SrMg2SnSi(100) surface (space group I4mm, no. 107), thickness t = 6.9 Å | v2-sregTM | density of states within about 0.2 eV of the Fermi level 0.535 states/eV per atom
CoNi4(110) surface (space group I4/m, no. 87), thickness t = 7.8 Å | r2SCAN+rVV10 (remark: doubtful: it includes the strain energy of another functional's geometry) | surface energy 3.04 J/m2
Mg2RuSn (space group P6_3/mmc, no. 194) | MACE-MPA-0 (machine-learned potential) | elastic constant C44 33.24 GPa | Poisson's ratio (Hill average) 0.324 | longitudinal speed of sound in a polycrystal 4.548 km/s | transverse speed of sound in a polycrystal 2.320 km/s | elastic Debye temperature 286.2 K
Ti3Ru4Al (space group I4/mmm, no. 139) | DFT (r2SCAN) | volume 14.1 Å³/atom
Nb (space group Fd-3m, no. 227) | optB88-vdW | volume 19.1 Å³/atom; vs experiment: Nb (Im-3m): volume = 18.56 Å³/atom (diffraction)
CuSe2Cl (space group P21/c), sheet, 2 layers | DFT (LDA) | mean electron effective mass 1.22 m_e
In5NP2Sb2 (space group R3m, no. 160) | PET-OMat-S (machine-learned potential) | elastic constant C44 18.61 GPa | Poisson's ratio (Hill average) 0.330 | Vickers hardness (empirical estimate) 2.730 GPa | longitudinal speed of sound in a polycrystal 3.658 km/s | transverse speed of sound in a polycrystal 1.845 km/s | elastic Debye temperature 203.0 K
Cd2HgTe3 (space group P3m1), neutral Hg vacancy (site 1 of 2), 36-atom cell | DFT-PBEsol | computed gap between filled and empty levels 0.000 eV
Li4Si2Se3S3 (space group P1, no. 1) | DFT (r2SCAN) | volume 21.3 Å³/atom
Zr2FePtAs2 (space group I-42d, no. 122) | MS0 | computed band gap 0.80 eV
GeSeTe (space group P3m1, no. 156), two-dimensional structure, number of layers: 2 | rMS-RPBEl | density of states within about 0.2 eV of the Fermi level 0.544 states/eV per atom
Y5P4S(110) surface (space group I4/m, no. 87), thickness t = 12.5 Å | DFT (r2SCAN) | work function 3.30 eV
Zr2VCo3 (space group R-3m, no. 166) | HSE12s | bulk modulus 183 GPa
CaCu2AlS4 (space group I-42m, no. 121), cadmium dopant on an aluminum site, 1/4 substitution | DFT (r2SCAN) | substitution energy 2.57 eV
HfNb2N(101) surface (space group P4/nmm, no. 129), thickness t = 9.3 Å | optB88-vdW | density of states within about 0.2 eV of the Fermi level 0.882 states/eV per atom
Mg4ZnSe5 (space group I-4m2), (100) surface, 8.3 Å film | BLYP | ionization energy 5.87 eV
VP2S6 (space group R3, no. 146) | r2SCAN+rVV10 | largest spin moment on one atom 1.361 μB
Si8CGe7 (space group Pmm2) | GFN1-xTB (tight binding) | computed gap between filled and empty levels 0.000 eV
YPd6Sb (space group P4/mmm, no. 123), lead dopant on an antimony site, 1/4 substitution | optPBE-vdW | density of states within about 0.4 eV of the Fermi level 0.428 states/eV per atom
AuCu5(10-10) surface (space group P-62m, no. 189), thickness t = 15.6 Å | WC | computed band gap 0.00 eV
PVS4 (space group C2/m, no. 12), two-dimensional structure, number of layers: 2 | HSE06+D3(BJ) | largest spin moment on one atom 1.884 μB
Ti4TaAl5 (space group P4/mmm), In substituting for Al (site 2 of 3), 1 in 20 | DFT (r2SCAN) | lattice constant a 2.821 Å | lattice constant c 20.46 Å | mean distance from the doped site to its 12 nearest neighbours 2.900 Å | change in volume per atom 0.921 %
ScB2C (space group Pmma, no. 51), phosphorus dopant on a carbon site, 1/8 substitution | DFT (r2SCAN) | density of states within about 0.4 eV of the Fermi level 0.221 states/eV per atom
InGa3Al3As7 (space group Cm, no. 8) | hybrid DFT (HSE06) | computed widest gap near the Fermi level 1.095 eV | computed gap between filled and empty levels 1.095 eV
Mn2Pt10AsP (space group I4/mmm, no. 139) | DFT (r2SCAN) | density of states within about 0.4 eV of the Fermi level 0.429 states/eV per atom | spin polarisation near the Fermi level 22.02 % | shear modulus (Hill average) 75.96 GPa | Young's modulus (Hill average) 204.3 GPa | highest zone-centre vibration of the computed cell 303.5 cm⁻¹ | largest spin moment on one atom 4.283 μB
MgHg2ZnSe4 (space group I-42m, no. 121) | DFT (LDA) | energy of mixing from Hg3ZnSe4 and Mg3ZnSe4 in the I-42m structure 6.262 meV/atom
TaMo, (001)-oriented film, slab thickness ca. 11 Å, Miller indices {110} in the underlying cubic lattice, W substitution at the outermost Ta positions | HLE17 | density of states within about 0.2 eV of the Fermi level 0.727 states/eV per atom
D019 Ni3Al, neutral nickel monovacancy, Ni-rich limit, 24-atom supercell | SevenNet-l3i5 (machine-learned potential) | formation energy 1.36 eV
ScNi2Sb(10-10) surface (space group P6_3/mmc, no. 194), thickness t = 10.9 Å | DFT (r2SCAN) | mean distance to the nearest neighbour 2.497 Å | distance between the film's outermost nuclei 9.215 Å | shortest distance between two atoms 2.347 Å
La2PtAs2(10-10) surface (space group P6_3/mmc, no. 194), thickness t = 15.0 Å | hybrid DFT (HSE06) (remark: doubtful: it includes the strain energy of another functional's geometry) | surface energy 1.35 J/m2
Nb4Pd3PtGe4 (space group Pm, no. 6) | PET-OMat-S (machine-learned potential) | shear modulus (Hill average) 67.82 GPa | Young's modulus (Hill average) 180.9 GPa | highest zone-centre vibration of the computed cell 260.1 cm⁻¹ | energy of mixing from NbPtGe and NbPdGe in the Pnma structure -1.761 meV/atom | Poisson's ratio (Hill average) 0.334 | longitudinal speed of sound in a polycrystal 5.197 km/s
MnN (space group I4/mmm, no. 139), sulfur dopant on a nitrogen site, 1/16 substitution | SevenNet-0 (machine-learned potential) (remark: doubtful) | substitution energy 1.74 eV